Computed values

According to r2SCAN+rVV10, KTaF₆ (potassium tantalum fluoride) [No. 132] has a formation enthalpy of -3.53 eV atom⁻¹.
According to r2SCAN+U, AgCoF₃ (silver cobalt fluoride) [No. 65] has a net spin moment of 0.00 μB/atom.
According to r2SCAN meta-GGA, TlMgCl₃ (thallium magnesium chloride) [No. 221] has a formation enthalpy of -1.78 eV atom⁻¹.
At the r2SCAN+rVV10 level, Eu(OCN)₂ [No. 43] shows a calculated bandgap energy of 1.02 eV.
According to r2SCAN+U, GaCrV2O6 [R3] has a V/N of 9.9 Å³ per atom.
According to r2SCAN+U, NiCr₂SiO₆ [No. 2] has a V/N of 9.9 Å³ per atom.
At the r2SCAN meta-GGA level, RbSbBrF₃ [No. 2] shows a V/N of 22.5 Å³ per atom. Experiment gives it a volume of 22.29 Å³/atom (diffraction).
At the LDA against the same mixture level, V2B2C [R-3m] (compare: mixture) shows a LDA energy relative to the mixture of competing phases of 69 meV per atom.
According to PET-OMat, Reuss's bound at 300 K (on a structure that the potential relaxed and DFT didn't), the Na-Ca-Al compound NaCa₂Al₃ [No. 194] has a Reuss bulk modulus at 300 K from a machine-learning interatomic potential of 35 GPa.
At the r2SCAN+U level, NiCoMn2O6 [R3] shows a crystallographic density Dx of 5.61 g cm⁻³ and a formation energy with respect to competing phases of 1 meV per atom.
According to G₀W₀@r2SCAN, NaMoO₂ (sodium molybdenum oxide) [No. 2] (start: r²SCAN) has a minimum direct G0W0 band gap (r2SCAN starting point) of 2.14 eV and a difference between the direct and fundamental band gaps (G0W0 from r2SCAN) of 0.14 eV.
At the r2SCAN+rVV10 level, RbOH·H₂O [No. 36] shows a V/N of 11.5 Å³ per atom.
At the r2SCAN meta-GGA level, Cs4Ag3Au [P4/mmm] shows a net spin moment of 0.00 μB/atom.
At the r2SCAN+rVV10 level, (H₃O)NaH₃IO₆ [No. 146] shows a net spin moment of 0.00 μB/atom.
At the DD-RSH-CAM level, rock-salt NaCl [Fm-3m] shows a calculated bandgap energy of 9.04 eV. Experimentally, it has a band gap of 8.5 eV.
According to r2SCAN meta-GGA, BaCdSi (barium cadmium silicide) [No. 187] has a formation enthalpy of -0.42 eV atom⁻¹.
At the GGA-PBE level, Ti5Nb4Ga [R-3m] shows a V/N of 17.1 Å³ per atom.
At the r2SCAN meta-GGA level, V3Cr2Al2C3 [R-3m] shows a G of 123 GPa and an E of 294 GPa.
At the r2SCAN meta-GGA level, ScTa₄C₃F [No. 164] shows a net spin moment of 0.00 μB/atom.
At the r2SCAN meta-GGA level, K2HgIn2O5 [P-1] shows a crystallographic density Dx of 6.33 g cm⁻³, a formation energy with respect to competing phases of 5 meV per atom and a cohesive energy Ec of 3.65 eV atom⁻¹.
According to HSE06 hybrid DFT, BiCdO₂I [No. 11] has a net spin moment of 0.00 μB/atom.
According to r2SCAN+U, Ca₂VO₄ (calcium vanadium oxide) [No. 141] (remark: the magnetic order is undecided) has a highest magnetic moment on any atom of 0.76 μ_B, a magnetization of 0.13 T and a magnetic energy difference ΔE = E_other − EFM (lowest-energy other order) of 0.0 meV per magnetic atom.
At the r2SCAN meta-GGA level, EuLuN₂ (europium lutetium nitride) [No. 129] shows a G of 86 GPa and an E of 216 GPa.
According to r2SCAN+rVV10, CsLuOF2 [P4/mmm] has a calculated bandgap energy of 4.08 eV.